Formula, Symmetry, Case, experiment, Functional, Remark, Result
Li5TiNAs2, P4/mmm, "V substituting for Ti, 1 in 4", -, r²SCAN, -, density of states within about 0.4 eV of the Fermi energy 0.134 states/eV per atom; near-E_F spin polarization 21.21 %; total spin magnetic moment of the cell 1.276 Bohr magnetons; largest atomic spin magnetic moment 0.869 Bohr magnetons
tetragonal WSi2, -, "Ta_W center, doped at 1 in 9, biaxially strained by -0.5% in the (001) plane", -, PW91, -, density of states within about 0.4 eV of the Fermi energy 0.173 states/eV per atom
Ni3Ru3ZrSc, "P-4m2, #115", -, -, GGA-PBEsol, -, density of states within about 0.4 eV of the Fermi energy 1.042 states/eV per atom
PtMg2Li, "R-3m, #166", "ε_biaxial = +2%, strain plane (111)", -, LDA (VWN), -, density of states within about 0.4 eV of the Fermi energy 0.355 states/eV per atom
TaSiC2, P3m1, "neutral Si-on-Ta antisite (site 1 of 3), 36-atom cell", -, r²SCAN+rVV10, -, density of states within about 0.4 eV of the Fermi energy 0.308 states/eV per atom
Ge3Si2C, Imm2, -, -, r²SCAN, -, density of states within about 0.4 eV of the Fermi energy 0.043 states/eV per atom
Co, "Fm-3m, #225", -, "Co (cubic close-packed (fcc), nanocrystalline, Fm-3m): ordered moment = 1.8 μB (film, 21.6 nm, for Co, 300 K, SQUID magnetometry)", r²SCAN, -, density of states within about 0.4 eV of the Fermi energy 0.737 states/eV per atom; near-E_F spin polarization -64.66 %; largest atomic spin magnetic moment 1.968 Bohr magnetons
PbGe7, "Pmm2, #25", "As_Ge center (site 4 of 5), sublattice concentration 1/28", -, GGA-PBEsol, -, density of states within about 0.4 eV of the Fermi energy 0.145 states/eV per atom
Al5PtW2, "P4/mmm, #123", "Ge_Al center (next to 8 Al and 4 W), sublattice concentration 1/20", -, GGA-PBEsol, "doubtful: the average over energy may be far from the value at the Fermi level itself, and can even change the other way", density of states within about 0.4 eV of the Fermi energy 0.544 states/eV per atom
Sn2Si, "Imma, #74", "Al_Sn center (next to 4 Sn), sublattice concentration 1/20", -, GGA-PBEsol, -, density of states within about 0.4 eV of the Fermi energy 0.161 states/eV per atom
Ti3ScN4, "Cmmm, #65", "C_N center (next to 1 Sc and 5 Ti), with 6.25% carbon", -, RPBE, -, density of states within about 0.4 eV of the Fermi energy 0.355 states/eV per atom
full-Heusler Co2MnGe, -, "Ni_Co center, with 25% nickel", -, vdW-DF-C09, -, density of states within about 0.4 eV of the Fermi energy 0.592 states/eV per atom; total spin magnetic moment of the cell 9.996 Bohr magnetons; largest atomic spin magnetic moment 3.103 Bohr magnetons
ordered Zr0.75Ti0.25C, "Pm-3m, #221", -, -, WC, -, density of states within about 0.4 eV of the Fermi energy 0.167 states/eV per atom
Al3NiCoIr, "P4mm, #99", -, -, PW91, -, density of states within about 0.4 eV of the Fermi energy 0.389 states/eV per atom; near-E_F spin polarization 11.16 %; largest atomic spin magnetic moment 0.478 Bohr magnetons
TaWSe4, P-3m1, "neutral H interstitial, 36-atom cell", -, r²SCAN+D3(BJ), -, density of states within about 0.4 eV of the Fermi energy 0.406 states/eV per atom
ZrHfCN, "R3m, #160", -, -, revPBE, -, density of states within about 0.4 eV of the Fermi energy 0.238 states/eV per atom